{"formula": "triclinic BeCl12Li4Tl2", "sg": "P1, #1", "xc": "r2SCAN+rVV10", "static dielectric constant": 10}
{"formula": "cubic InPd2Sn", "sg": "Fm-3m, #225", "xc": "r²SCAN", "enthalpy of formation [eV per atom]": -0.4}
{"formula": "orthorhombic Al2Zn", "sg": "Immm, #71", "xc": "r²SCAN", "volume [A^3/atom]": 16}
{"formula": "hexagonal IrMg3", "sg": "P63cm, #185", "xc": "r²SCAN", "enthalpy of formation [eV per atom]": -0.4}
{"formula": "alpha-HgI2", "sg": "P42/nmc", "experiment": "volume 39.46 Å³/atom (diffraction)", "xc": "r2SCAN+D4", "volume [A^3/atom]": 41}
{"formula": "Li2CuGe2", "sg": "I41/amd", "xc": "r²SCAN", "volume [A^3/atom]": 15}
{"formula": "orthorhombic B2NdRu2", "sg": "Fddd, #70", "xc": "r²SCAN", "remark": "4f levels left out", "calculated band gap Eg [eV]": 0.0}
{"formula": "cubic BeNiRuSi", "sg": "F-43m, #216", "xc": "r²SCAN", "density ρ [g/cm^3]": 7.66, "atomization energy per atom [eV per atom]": 5.41, "DOS(EF) [per eV per atom]": 0.405}
{"formula": "Hf2SnN4", "sg": "Fd-3m", "case": "temperature: 300, bands: hse06, doping: 19", "xc": "Boltzmann transport at a constant relaxation time (r2SCAN's bands fitted to HSE06's, with spin-orbit coupling)", "thermopower at n = 10¹⁹ cm⁻³ and T = 300 K within the constant scattering time approximation [uV/K]": -100, "conductivity effective mass m*c for 10¹⁹ cm⁻³ n-type doping at room temperature [m_0]": 0.19, "electron Fermi-surface complexity factor (carrier density 10¹⁹ cm⁻³, T = 300 K)": 0.8, "peak thermoelectric power factor (PF) for electrons at room temperature with a constant relaxation time of 10 fs [μW/(cm K²)]": 1.6, "best-axis power factor S²σ at optimal electron doping at room temperature for a relaxation time of 10 fs [μW/(cm K²)]": 1.6, "n-type PF_best/PF_worst at room temperature and the optimal doping for the best axis": 1.0}
{"formula": "tetragonal Na6O5Zr", "sg": "I4mm, #107", "xc": "r²SCAN", "calculated band gap Eg [eV]": 3.2}
{"formula": "Mg3Al2O6", "sg": "C2/m", "xc": "r²SCAN", "average electron effective mass [m_0]": 0.39}
{"formula": "MoO2", "sg": "I4/m", "experiment": "MoO2 (P21/c): formation enthalpy -588.9 kJ/mol (298 K)", "xc": "r²SCAN", "enthalpy of formation [eV per atom]": -1.9}
{"formula": "tetragonal Cu2HgSe2", "sg": "P-4m2, #115", "xc": "r2SCAN+rVV10", "density ρ [g/cm^3]": 7.61, "decomposition energy (negative if stable) [meV/atom]": 107, "atomization energy per atom [eV per atom]": 2.97, "DOS(EF) [per eV per atom]": 0.21}
{"formula": "hexagonal Al3C3Y", "sg": "P63/mmc, #194", "xc": "DD-r2SCANH with spin-orbit coupling", "excess of the smallest direct bandgap over the fundamental bandgap at the DD-r2SCANH level [eV]": 1.06}
{"formula": "trigonal AuCo2LiO4", "sg": "P-3m1, #164", "xc": "r2SCAN+U", "net magnetization [Bohr magnetons per atom]": 0.0}
{"formula": "monoclinic BiCaIS2", "sg": "C2/m, #12", "xc": "r²SCAN", "electronic dielectric permittivity εel (r2SCAN meta-GGA)": 6.32}